Calculated properties

We ran DFT-LDA on perovskite KNiF3 [Pm-3m] and found that its largest spin moment on one atom is 1.477 μB. When it is measured, the ordered moment is 1.9 μB (perovskite, for Ni, neutron diffraction). We ran rVV10 on a 2D sheet of WMoTe4 [Pmma] (layer count 3) and found that its electron affinity is 3.99 eV. When ScAlN2 [P4/mmm] is calculated with RPBE, the bulk modulus is 202 GPa. When vacancy-ordered double perovskite Cs2SnBr6 is calculated with SCAN, the calculated widest gap near the Fermi level is 2.570 eV and the calculated gap between filled and empty levels is 1.676 eV. We ran GGA-PBEsol on the chalcopyrite CuBS2(110) surface (film thickness 5.3 Å) and found that its mean distance to the nearest neighbour is 1.948 Å, its distance between the film's outermost nuclei is 4.298 Å and its shortest distance between two atoms is 1.791 Å. When In3Ga3AsP2Sb3 [Pm] is calculated with GGA-PBEsol, the energy of mixing from InGaAsSb and InGaPSb in the Pm structure is 3.533 meV/atom. When neutral H_i in W7Mo [C2/m] (32-atom cell, Mo-rich growth conditions) is calculated with r²SCAN, the formation energy is 0.81 eV. When the (110) surface of B2 PdAl [Pm-3m] (4.4 Å film) is calculated with PET-OMat-S (machine-learned potential), the surface energy is 1.14 J/m2. When the (100) surface of Al3P2As [Pmn21] (7.9 Å film) is calculated with GGA-PBE, the electron affinity is 4.30 eV. When a thin (110)-oriented layer of GaN (thickness of about 10 Å, with substitution of the outermost Ga by In) is calculated with GGA-PBE, the electron affinity is 4.26 eV. We ran SevenNet-l3i5 (machine-learned potential) on neutral Pd_Pt (4-fold site) in PtPdSi [Amm2] (relative to the pure elements, supercell of 36 atoms) and found that its formation energy is 0.08 eV. We ran DFT-LDA on a 2D sheet of HfZrTaSe6 [P312] (1 monolayer) (remark: doubtful: it includes the strain energy of another functional's geometry) and found that its formation energy is -1.08 eV/atom. We ran GGA-PBEsol on the (110) surface of zinc-blende AlP [F-43m] (11.6 Å film) and found that its ionization potential is 5.73 eV. When a 2D sheet of MgSn3O4 [Cm] (layer count 2) is calculated with PBE+D3(BJ) (remark: doubtful), the work function is 2.90 eV. When the WRu(11-20) surface [R-3m] (film thickness 5.5 Å) is calculated with GGA-PBEsol, the mean distance to the nearest neighbour is 2.591 Å, the distance between the film's outermost nuclei is 3.709 Å and the shortest distance between two atoms is 2.576 Å. When neutral V_Ga (site 1 of 2) in Ga2AlAs3 [P3m1] (24 atoms/cell) is calculated with GGA-PBE, the mean outward shift of the defect site's first shell of neighbours is -0.172 Å and the largest shift of a host atom is 0.196 Å. We ran GGA-PBE on Rb2IrF6 [P-3m1] (remark: doubtful) and found that its density of states within about 0.4 eV of the Fermi level is 0.461 states/eV per atom and its spin polarisation near the Fermi level is -78.86 %. We ran GGA-PBEsol on the Zn5S4Te(100) surface [I-4m2] (film thickness 3.9 Å) and found that its ionization potential is 4.98 eV. We ran DFT-LDA on B_C (4-fold site) in a sheet of Pb3SiC2 (1 out of 8) (remark: doubtful) and found that its work function is 4.96 eV. We ran GGA-PBEsol on Sn_Si in Hf2CSi [Imm2] (x_Sn = 12.5%) and found that its density of states within about 0.4 eV of the Fermi level is 0.618 states/eV per atom. When the O2-type LiCoO2(11-20) surface (film thickness 5.6 Å) is calculated with GGA-PBEsol, the surface energy is 2.17 J/m2. When InAlAsSb [P3m1] is calculated with r²SCAN, the density of states within about 0.4 eV of the Fermi level is 0.035 states/eV per atom. We ran GGA-PBE on the TaMoN2(10-10) surface [P-3m1] (film thickness 5.0 Å) (remark: doubtful) and found that its density of states within about 0.2 eV of the Fermi level is 0.347 states/eV per atom. When the BiSb(010) surface [P2_1/m] (film thickness 6.7 Å) is calculated with GGA-PBE, the calculated smallest direct gap is 0.526 eV. When P_Se (site 1 of 2) in Ge2SSe3 [C2] (+2% biaxial strain in the (100) plane ({001} in the parent tetragonal cell), 1/18 doping) is calculated with RPBE, the net spin moment of the cell is 1 μB and the largest spin moment on one atom is 0.767 μB. When B_Si (site 2 of 2) in MoSiC2 [P3m1] (1 out of 8) is calculated with GGA-PBE, the density of states within about 0.4 eV of the Fermi level is 0.422 states/eV per atom. When a 2D sheet of W2MoS5Se [Cm] (1 monolayer) is calculated with PBE+D3(BJ) (remark: doubtful), the electron affinity is 3.71 eV. We ran GGA-PBE on the B2 NiAl(110) surface [Pm-3m] (film thickness 8.1 Å) (remark: doubtful: it includes the strain energy of another functional's geometry) and found that its surface energy is 1.53 J/m2. When α-GeS is calculated with rev-vdW-DF2, the lattice constant a is 10.55 Å, the lattice constant b is 3.668 Å, the lattice constant c is 4.308 Å, the density is 4.173 g/cm³, the mean distance to the nearest neighbour is 2.455 Å and the mean spacing of the layers is 5.273 Å. In experiments on it, a = 10.481, b = 3.646, c = 4.299 Å (diffraction, on the paper's own axes) and the density is 4.24 g/cm³ (orthorhombic). We ran GGA-PBEsol on a neutral O vacancy (next to 2 Ge) in PbGeO3 [C2/m] (30-atom cell, from the pure elements) and found that its formation energy is 3.81 eV. When the (11-20) surface of WSiC2 [P3m1] (4.7 Å film) is calculated with GGA-PBEsol, the density of states within about 0.2 eV of the Fermi level is 0.424 states/eV per atom. When A15 W is calculated with spline MEAM (force field), the volume is 15.9 Å³/atom. Experiment gives it a volume of 16.42 Å³/atom (diffraction).